Calculated properties

[r2SCAN] zinc-blende GaP [F-43m]: formation enthalpy = -0.52 eV atom⁻¹ [experiment: formation enthalpy -24.8 kcal/mol (sphalerite, 298 K, from cell with red phosphorus, emf)]
[r2SCAN+rVV10] PbTe2F10 [P-4m2]: interlayer sliding barrier = 23.17 meV Å⁻², interlayer sliding barrier (at the harder gap if there are two) = 23.17 meV Å⁻²
[r2SCAN] Co-åkermanite (Ca2CoSi2O7): highest magnetic moment on any atom = 2.44 μB, μ_0M_s = 0.00 T, energy gain of the FM state over the most stable alternative spin configuration = -6 meV per magnetic atom [experiment: ordered moment 3.1 μB (for Co, give or take 0.2, at 2 K, by neutron diffraction, on a single crystal)]
[HSE06] Rb2Te [P63/mmc]: calculated band-gap energy = 2.18 eV [experiment: Rb2Te (phase not stated): band gap 3.3 eV]
[r2SCAN] BiAsO3 [P21/m]: magnetic moment = 0.00 Bohr magnetons per atom
[r2SCAN, static, by perturbation theory] RbTiO2(OH) [Pm]: powder d_eff in the static limit = 6.00 pm/V, static second-harmonic d coefficient for like polarizations in the most favorable direction = 10.25 pm/V
[r2SCAN fit to orders, mean field] MgMnSeS [P4/nmm], transition: Néel: Néel temperature in the mean-field approximation from a fit to the energies of magnetic configurations = 217 K
[DD-RSH-CAM with spin-orbit coupling] In(SH)S [R3m]: calculated band-gap energy = 3.69 eV
[r2SCAN+rVV10] CsZn2Sb2 [I4/mmm]: magnetic moment = 0.00 Bohr magnetons per atom
[vdW-DF2, at 0 K, by one route] TlOH·H2O [Pc]: P_s = 30.1 μC/cm2
[G0W0 with spin-orbit coupling] adamite (Zn2(AsO4)(OH)): calculated band-gap energy = 5.14 eV
[r2SCAN+rVV10] Pb2SnTeSe2 [P-3m1]: magnetic moment = 0.00 Bohr magnetons per atom
[r2SCAN] PtBe [Pm-3m]: absorption length at 30.4 nm (TDDFT) = 16.0 nm, absorption length at 58.4 nm (TDDFT) = 5.9 nm, TDDFT reflectance at 30.4 nm = 1.23 %, TDDFT reflectance at 58.4 nm = 27.2 %
[r2SCAN+rVV10] TlSmSe2 [R-3m] (remark: 4f moments left out): magnetic moment = 0.00 Bohr magnetons per atom
[PBEsol] Pb2CdAuO6 [Cmmm], wavelength: 633, thickness: 200: minimum ħω_p over polarizations = 1.45 eV, ω_p,mid/ω_p,max (principal values) = 0.68, optical transmission window width above the lowest-energy plasmon = 0.80 eV, R(633 nm) = 24 %, localized surface plasmon resonance quality factor −ε_1/ε_2 at 633 nm = 0.00, CIELAB L* = 56
[r2SCAN+rVV10] SrBeI4 [I41/a]: volumetric mass density = 4.74 g/cc, decomposition energy ΔE_d (compound minus competing phases) = 57 meV per atom, cohesive energy E_c = 3.18 eV atom⁻¹
[r2SCAN+D4] Y2AsO3F3 [P-1]: calculated band-gap energy = 4.60 eV
[r2SCAN+rVV10] LiSrBr3 [Cmcm] (remark: without LO-TO splitting): highest phonon wavenumber at q = 0 (without LO–TO splitting) = 334 cm^-1
[r2SCAN] CaB2 (calcium diboride) [P6/mmm]: formation enthalpy = -0.21 eV atom⁻¹
[r2SCAN+rVV10, for one domain at 0 K] Zn3PI3 [Pm]: unsigned longitudinal piezoelectric modulus d in the c direction = 6.6 pC/N
[r2SCAN] PaHfMo2 [Fm-3m]: formation enthalpy = -0.04 eV atom⁻¹
[r2SCAN] Na2MgSnS4 [P2/m]: m_e* = 0.42 m_e
[r2SCAN] B3P4N3Se2 [P3]: volume = 24.0 Å3/atom
[r2SCAN+rVV10] HfS2 (hafnium(IV) sulfide) [Pa-3]: calculated band-gap energy = 0.75 eV [experiment: HfS2 (phase not stated): band gap 2.0 eV (bulk)]